Computed values

We ran WC on AlAs (-2.4% biaxial strain parallel to (110)) and found that its theoretical minimum direct band gap is 1.953 eV. Experiment gives unstrained AlAs (zincblende, F-43m) a smallest direct gap of 3.03 eV (300 K, excitonic gap, high impurity content, photoluminescence). We ran PBEsol+D3 on GaN (-0.75% biaxial strain parallel to (0001)) and found that its theoretical minimum direct band gap is 1.828 eV. As measured, unstrained GaN (wurtzite, P63mc) has a band gap of 3.4 eV (at Γ). We ran HSE06@PBE on ordered In0.5Ga0.5P in #156 (uniaxial [0001] strain of +3.6%) and found that its theoretical minimum direct band gap is 1.200 eV. Measurements on unstrained In0.5Ga0.5P (alloy, F-43m) find a band gap of 1.9 eV (295 K). When cubic BaF2 in Fm-3m (-2% biaxial strain in the (111) plane) is calculated with PBEsol, the theoretical minimum direct band gap is 6.907 eV. When unstrained BaF2 (fluorite, Fm-3m) is measured, the smallest direct gap is 11.0 eV (single crystal, Γ15-Γ1 interband transition, above exciton peak, reflection spectra). When BAlN2 in #166 is calculated with GLLB-SC, the theoretical minimum direct band gap is 5.447 eV. We ran PBEsol on antiperovskite K3AuO and found that its theoretical minimum direct band gap is 0.534 eV. We ran PBE0@PBE on fluorite-type SrCl2 (-0.5% biaxial strain parallel to (110)) and found that its theoretical minimum direct band gap is 7.599 eV. Measurements on unstrained SrCl2 (Fm-3m) find a band gap of 7.5 eV (Cl K and L2). We ran LDA on In2GaN3 in #139 and found that its theoretical minimum direct band gap is 1.054 eV. We ran r²SCAN on spinel Mg2SiO4 (-0.8% biaxial strain parallel to (001)) and found that its theoretical minimum direct band gap is 5.967 eV. In the lab, unstrained Mg2SiO4 (forsterite, Pnma) shows a band gap of 8.8 eV. When InAl2P3 in #44 (using the GaAl2P3 cell parameters) is calculated with HSE06@PBE, the theoretical minimum direct band gap is 2.230 eV. We ran HSE06@PBE on rock-salt CaSe (+2% biaxial (001) strain at constant perpendicular cell length) and found that its theoretical minimum direct band gap is 4.135 eV. In experiments on unstrained CaSe (Fm-3m), the smallest direct gap is 4.9 eV (at an unstated temperature). When cubic CsK2Sb is calculated with PBEsol, the theoretical minimum direct band gap is 1.047 eV. In the lab, it shows a band gap of 1.0 eV (cubic, p-type photocathode).